{"compound": "tetragonal Au2PtY", "space_group": "I-4m2", "system": "Pt_Au⁰ (site 1 of 2), simulation box of 36 atoms", "method": "DFT-PBEsol", "density of electronic states g(E) within roughly 0.4 eV on either side of the Fermi level [states/eV per atom]": 0.300}
{"compound": "triclinic AlGa2PSb2", "space_group": "P1", "system": "As_P (next to 3 Al and 1 Ga), substituted fraction x = 1/6", "method": "r2SCAN+SOC", "remark": "doubtful: it includes the strain energy of another functional's geometry", "substitution energy E_sub [eV]": 0.00}
{"compound": "Sc2HfIn", "space_group": "P4/mmm", "method": "DFT (LDA)", "density of electronic states g(E) within roughly 0.2 eV on either side of the Fermi level [states/eV per atom]": 0.973, "mean Fermi speed [10⁵ m/s]": 3.103}
{"compound": "CaPt3Ga2", "space_group": "P6/mmm", "method": "DFT-PBEsol", "atomic volume [Å³ per atom]": 17.5}
{"compound": "trigonal ordered Mg0.25Cd0.75Se", "space_group": "P3m1", "system": "V_Mg⁰, 32-atom supercell, elemental reference states", "method": "LAK", "remark": "doubtful: it includes the strain energy of another functional's geometry", "ΔE_f [eV]": 5.21}
{"compound": "NbW4MoC6", "space_group": "P-6m2", "system": "neutral Mo-on-W antisite (site 2 of 2), 48-atom cell", "method": "DFT-r2SCAN", "density of electronic states g(E) within roughly 0.4 eV on either side of the Fermi level [states/eV per atom]": 0.265}
{"compound": "LaAuGa5", "space_group": "P4/mmm", "method": "DFT-HSE06", "density of electronic states g(E) within roughly 0.4 eV on either side of the Fermi level [states/eV per atom]": 0.317}
{"compound": "orthorhombic In3Ir2RhTiZr2", "space_group": "Amm2", "method": "DFT-r2SCAN", "theoretical density [g/cm3]": 10.78, "mean nearest-neighbour distance [Å]": 2.736, "unit cell dimension a [Å]": 3.207, "lattice parameter b [Å]": 13.13, "lattice parameter c [Å]": 7.771, "mean interatomic distance between zirconium and its 13 nearest neighbouring atoms [Å]": 3.040}
{"compound": "monoclinic europium orthoniobate", "system": "Hf_Eu, substituted fraction x = 1/4", "method": "DFT-PBEsol", "density of electronic states g(E) within roughly 0.4 eV on either side of the Fermi level [states/eV per atom]": 0.871, "spin polarization around the Fermi energy [%]": 100, "net spin magnetic moment per cell [μ_B]": 19, "largest single-site spin moment (m_max) [μ_B]": 6.248}
{"compound": "tetragonal GeIr3", "space_group": "I4/mcm", "method": "PET-OMat-S (machine-learned potential)", "remark": "without LO-TO splitting", "maximum zone-center phonon frequency (no LO-TO splitting) [cm⁻¹]": 278}
{"compound": "MnCu3Fe2Ge6", "space_group": "C2/m", "method": "DFT-r2SCAN", "mean interatomic distance between manganese and its 10 nearest neighbouring atoms [Å]": 2.519, "mean interatomic distance between copper and its 10 nearest neighbouring atoms [Å]": 2.540}
{"compound": "monoclinic Pt2S3Se5Zr2", "space_group": "Pm", "method": "r2SCAN+rVV10", "mean interatomic distance between sulfur and its 3 nearest neighbouring atoms [Å]": 2.472}
{"compound": "Cu2CdHfS4", "space_group": "Fmm2", "method": "DFT-HSE06", "atomic volume [Å³ per atom]": 21.5}
{"compound": "trigonal Mg4O8SiSn", "space_group": "P3m1", "method": "r2SCAN+D3(BJ)-ATM", "calculated largest E_g near the Fermi energy [eV]": 3.752, "calculated HOMO-LUMO gap [eV]": 3.752}
{"compound": "Y4NbN5", "space_group": "I4", "system": "(110) surface, 15.8 Å film", "method": "DFT (LDA)", "density of electronic states g(E) within roughly 0.2 eV on either side of the Fermi level [states/eV per atom]": 0.334}
{"compound": "rhombohedral MgHfO3 (magnesium hafnate)", "space_group": "R-3", "system": "V_Mg⁰, 70-atom supercell, elemental reference states", "method": "DFT-HSE06", "remark": "doubtful: it includes the strain energy of another functional's geometry", "ΔE_f [eV]": 10.44}
{"compound": "hexagonal AlSe (aluminium monoselenide)", "space_group": "P63mc", "system": "isolated sheet, 1L", "method": "DFT (LDA)", "VBM depth below vacuum [eV]": 6.08}
{"compound": "Ca3NiGa3", "space_group": "P-1", "method": "DFT-PBEsol", "unit cell dimension a [Å]": 4.113, "lattice parameter b [Å]": 5.864, "lattice parameter c [Å]": 13.99}
{"compound": "tetragonal AuMnZn2", "space_group": "I-4m2", "system": "(100) surface plane, 8.0 Å thick film", "method": "HSE12s", "density of electronic states g(E) within roughly 0.2 eV on either side of the Fermi level [states/eV per atom]": 0.324, "spin polarization around the Fermi energy [%]": -19.12, "largest single-site spin moment (m_max) [μ_B]": 4.673}
{"compound": "tetragonal B2FeW2", "space_group": "P4/mbm", "method": "DFT-PBEsol", "theoretical density [g/cm3]": 14.36, "mean nearest-neighbour distance [Å]": 2.118, "unit cell dimension a [Å]": 5.711, "lattice parameter c [Å]": 3.156, "mean interatomic distance between tungsten and its 6 nearest neighbouring atoms [Å]": 2.319, "expt.": "a = 5.69, c = 3.162 Å"}
{"compound": "tetragonal Al4CN2O", "space_group": "I-42m", "system": "V_N⁰, 40-atom supercell, elemental reference states", "method": "DFT-r2SCAN", "ΔE_f [eV]": 5.97}
{"compound": "tetragonal Au4Ca2Ga3Mg", "space_group": "P-4m2", "system": "Cu_Au (site 1 of 3), substituted fraction x = 1/16", "method": "DFT-PBEsol", "density of electronic states g(E) within roughly 0.4 eV on either side of the Fermi level [states/eV per atom]": 0.460}
{"compound": "Cd5ZnTe6", "space_group": "R3", "system": "Se substituting for Te (site 3 of 4), 1 in 12", "method": "DFT-PBEsol", "substitution energy E_sub [eV]": -0.36}
{"compound": "TaMn3", "space_group": "P3m1", "system": "neutral Ta vacancy (next to 12 Mn and 4 Ta), 36-atom cell, Ta-rich", "method": "r2SCAN+rVV10", "remark": "not the ground state; doubtful: it includes the strain energy of another functional's geometry", "ΔE_f [eV]": 3.46}